r2SCAN gives Pb2ZnSnSe4 in R-3m an average volume per atom of 26.0 Å^3/atom.
WC predicts that AgGa2Ge in P4/mmm (constrained to the MgGa2Ge lattice) has a density of states within about 0.2 eV of the Fermi energy of 0.356 states/eV per atom.
PET-MAD-S 1.6 (machine-learned potential) gives Ta8Pd in I4/mmm an enthalpy of formation of -0.09 eV/atom.
AM05 gives Hf2AlC MAX phase an enthalpy of formation of -0.73 eV/atom.
LDA predicts that BaSrCu3O5 in Amm2 has a density of states within about 0.2 eV of the Fermi energy of 0.323 states/eV per atom.
r2SCAN gives Mg6SO3Se2 in P1 (+3% biaxial strain in the (100) plane) a unit-cell parameter a of 6.090 angstrom, a lattice parameter b of 6.404 angstrom, a cell parameter along the c axis of 6.606 angstrom, a ρ of 2.955 g cm⁻³, a mean nearest-neighbour distance of 2.136 angstrom and a shortest Mg nearest-neighbour distance of 1.983 angstrom.
As measured, unstrained Fe3O4 (Fd-3m) has an ordered moment of 4 μB (powder, for Fe, 298 K, A (tetrahedral) site, room temperature uncertain). r2SCAN+rVV10 predicts that magnetite (Fe3O4) in Fd-3m (+3% uniaxial strain along [001], other dimensions held) has a density of states within about 0.4 eV of the Fermi energy of 0.493 states/eV per atom, a spin polarization near the Fermi level of -99.94 %, a maximum spin magnetic moment on a single atom of 3.966 μB, an energy difference ΔE with respect to the unstrained lattice of 7.870 meV per atom and a σ (uniaxial, tension positive) of 7.718 GPa.
r2SCAN+rVV10 gives Sn2TiS5Se in Cm an average Sn-site bond length (6 nearest neighbors) of 2.573 angstrom.
r2SCAN+rVV10 gives W3Fe5 in P4/mmm a density of states within about 0.2 eV of the Fermi energy of 0.515 states/eV per atom, a spin polarization near the Fermi level of 13.49 % and a maximum spin magnetic moment on a single atom of 2.435 μB.
PBEsol+DMFT gives VSnS2Se2 in P-3m1 a theoretical band gap Eg of 0.00 eV.
In experiments on LiNbO3 (R-3), the highest zone-centre phonon is 738 cm⁻¹ (powder, Raman scattering). PBEsol predicts that LiNbO3 in P4mm (remark: without LO-TO splitting) has an ω_max(Γ) of 747 cm^-1.
HSE06+D3(BJ) gives Si3GeS4Se4 in P1 a bulk modulus B0 of 19 GPa.